Computed values

AlB3P2Sb2 (Cmm2, No. 35), at 12 GPa
functional: r2SCAN meta-GGA
d_max from P to its first coordination shell: 2.223 Å
(V − V_0)/V_0: -9.169 %

Hf2MoAu (P4/mmm, No. 123)
functional: DFT (PBEsol)
density of states within about 0.2 eV of the Fermi energy: 0.751 states/eV per atom
average v_F: 4.243 10⁵ m/s
Hill shear modulus: 55.51 GPa
Hill Young's modulus E_H: 149.8 GPa
elastic tensor component C11: 249.6 GPa
elastic tensor component C12: 138.3 GPa

AsTe (I4/mmm, No. 139)
functional: r2SCAN meta-GGA
remark: without LO-TO splitting
top zone-centre optical mode: 224 cm⁻¹

HfTiSe2Te2 (Pm, No. 6), +0.5% biaxial strain in the (100) plane
functional: rVV10
softest optical mode frequency at q = 0 (negative if unstable): 60.38 cm⁻¹

BeHg3Se2Te2 (Cmm2, No. 35)
functional: mBJ
m_h* (harmonic average over directions): 0.761 m0

CoSnSi (F-43m, No. 216)
functional: PBEsol+DMFT
maximum long-time d-shell magnetic moment in the paramagnetic phase: 0.085 μB
max. d-shell μ_inst: 1.310 μB
quasi-particle mass in units of the bare band mass: 1.176

Au4Al (I4/m)
functional: DFT-LDA
computed band-gap energy: 0.0 eV
experimental value: Au4Al (P213): band gap 0 eV (a metal, no gap)

RbBiSe2 (R-3m, No. 166)
functional: SevenNet-l3i5 (machine-learned potential)
elastic tensor component C44: 15.41 GPa
Poisson's ratio (Hill): 0.273
aggregate compressional wave velocity V_P: 2.810 km/s
polycrystalline transverse sound velocity: 1.571 km/s
θ_D from the mean sound velocity: 162.3 K

LaRuBiO6 (P312, No. 149)
functional: optB88-vdW
net magnetization: 0.2 μB per atom

CdSiF6 (R-3, No. 148)
functional: HSE03
softest optical mode frequency at q = 0 (negative if unstable): 87.79 cm⁻¹

K3H3BrCl2I3 (P1, No. 1)
functional: DFT (PBEsol)
low-frequency dielectric constant: 6

Ag4HClBr2 (P2/m, No. 10)
functional: M06-SX
computed band-gap energy: 1.3 eV

Sc2HfZrTi4Sb4 (Amm2, No. 38)
functional: DFT (PBEsol)
computed band-gap energy: 0.0 eV

Ru2Si (Fm-3m, No. 225), at 4 GPa
functional: r2SCAN meta-GGA
softest optical mode frequency at q = 0 (negative if unstable): 201.2 cm⁻¹

Cs3LuBrCl5 (P1, No. 1)
functional: HISS
average volume per atom: 39 Å³ per atom

AsP7 (P1, No. 1)
functional: vdW-DF2
mixing enthalpy (reference states: P and As, both in space group Cmce): 14.86 meV/atom

Hf2WSi6 (C222)
functional: HSE06 hybrid DFT
remark: doubtful: it includes the strain energy of another functional's geometry
formation energy from the elements: -0.4 eV/atom

Mg2ZnSn3O6 (Fmm2, No. 42)
functional: DFT (PBEsol)
bulk elastic modulus: 75 GPa

VSn3S5Se3 (Pm, No. 6)
functional: BEEF-vdW
remark: doubtful: it relaxed to a cell whose proportions differ from the given one's by over 8%
net magnetization: 0.1 μB per atom

V2WIn (P4/mmm, No. 123)
functional: LDA (VWN)
density of states within about 0.2 eV of the Fermi energy: 0.995 states/eV per atom
average v_F: 2.302 10⁵ m/s

Cd3Zn3S5Se (P3m1)
functional: DFT (PBEsol)
m_h* (harmonic average over directions): 0.340 m0
Hill shear modulus: 22.96 GPa
Hill Young's modulus E_H: 61.70 GPa
elastic tensor component C11: 95.31 GPa
elastic tensor component C12: 51.57 GPa

Pb4SnTe5 (R-3m, No. 166)
functional: r2SCAN meta-GGA
remark: without LO-TO splitting
top zone-centre optical mode: 127 cm⁻¹

SnSi3 (Cmcm, No. 63), -2.25% biaxial strain in the (100) plane
functional: r2SCAN meta-GGA
remark: doubtful
elastic strain energy: 9.903 meV/atom

BaAg2NbS4 (I222, No. 23)
functional: HSE06 hybrid DFT
average volume per atom: 25 Å³ per atom

RhAlBr6 (C2, No. 5)
functional: r2SCAN+D3(BJ)
computed band-gap energy: 1.8 eV

TlGa2Al3As6 (P3m1)
functional: SOGGA
formation energy from the elements: -0.2 eV/atom

KAuH2 (Immm, No. 71)
functional: HSE06 hybrid DFT
formation energy from the elements: -0.1 eV/atom

CaCdSi (P4/nmm, No. 129)
functional: HSE06 hybrid DFT
density of states within about 0.2 eV of the Fermi energy: 0.143 states/eV per atom

SrZnSi3 (I4mm, No. 107)
functional: DFT (PBEsol)
c-axis resistivity scaling figure of merit (ρ_0λ): 55.49 10⁻¹⁶ Ω m²

Be2SSe (P-4m2), at 4.5 GPa
functional: PET-OMat-S+D3(BJ) (machine-learned potential)
remark: without LO-TO splitting
top zone-centre optical mode: 670 cm⁻¹

YCuW2O8 (P-1)
functional: r2SCAN meta-GGA
average volume per atom: 13 Å³ per atom
experimental value: YCuW2O8 (P1): volume 12.59 Å³/atom (diffraction)

MoCuNi2 (Pmm2, No. 25)
functional: BLYP
remark: doubtful: it includes the strain energy of another functional's geometry
formation energy from the elements: 0.1 eV/atom